First-principles data

InGa2Al3N6 (space group P3m1) by RPBE -> hole mass (harmonic mean over directions) 0.755 m_e
Mo3WSe8 (space group Pmm2), under biaxial strain of -0.75% in the (010) plane by PBE+D3(BJ) -> hole mass (harmonic mean over directions) 0.959 m_e, energy relative to the unstrained cell 1.746 meV/atom, mean in-plane stress, positive in tension -1.728 GPa
BiSbO4 (space group I4_1/a) by WC -> hole mass (harmonic mean over directions) 1.372 m_e
orthorhombic GeS (space group Pnma) by DFT-LDA -> hole mass (harmonic mean over directions) 0.335 m_e [experimental value: hole mass = 1.59 m_e (orthorhombic layered, along b, 77 K, ARPES)]
La2TaNbO8 (space group P2) by GGA-PBEsol -> hole mass (harmonic mean over directions) 1.867 m_e
InGa3S4 (space group P3m1) by PBE+D3(BJ) -> hole mass (harmonic mean over directions) 0.379 m_e
InGaO3 (space group Cm), uniaxial ε_[001] = +3%, ε_⊥ = 0 by GGA-PBEsol (remark: doubtful) -> hole mass (harmonic mean over directions) 2.449 m_e
delafossite InCuO2 (space group R-3m), at 1.5 gigapascals by GGA-PBEsol (remark: doubtful) -> hole mass (harmonic mean over directions) 3.057 m_e